| Crystal | Symmetry | System | Method | Remark | Result | lab value |
|---|---|---|---|---|---|---|
| austenitic Ni2MnGa | - | - | MACE-MPA-0 (machine-learned potential) | - | Hill shear modulus 44.56 GPa; aggregate Young's modulus Y (VRH) 122.3 GPa; elastic stiffness coefficient c11 167.4 GPa; elastic stiffness coefficient c12 155.1 GPa; elastic stiffness coefficient c44 120.7 GPa; νH 0.372 | C11 136 GPa (ultrasonic velocities at room temperature), C12 143 GPa (L2_1), C44 103 GPa (ultrasonic velocities at room temperature) |
| K2LiVS4 | Fddd | -1% biaxial strain in the (001) plane | PET-MAD-S 1.6 (machine-learned potential) | - | strain energy per atom 0.640 meV per atom; average in-plane stress (σxx + σyy)/2 (tensile > 0) -0.407 GPa | - |
| InBN2 | P-4m2, #115 | - | DFT (PBEsol) | without LO-TO splitting | top zone-centre optical mode 881 cm-1 | - |
| ordered PbS0.5Se0.5 | R-3m, #166 | - | DFT-LDA | - | V/N 26 Å³ per atom | - |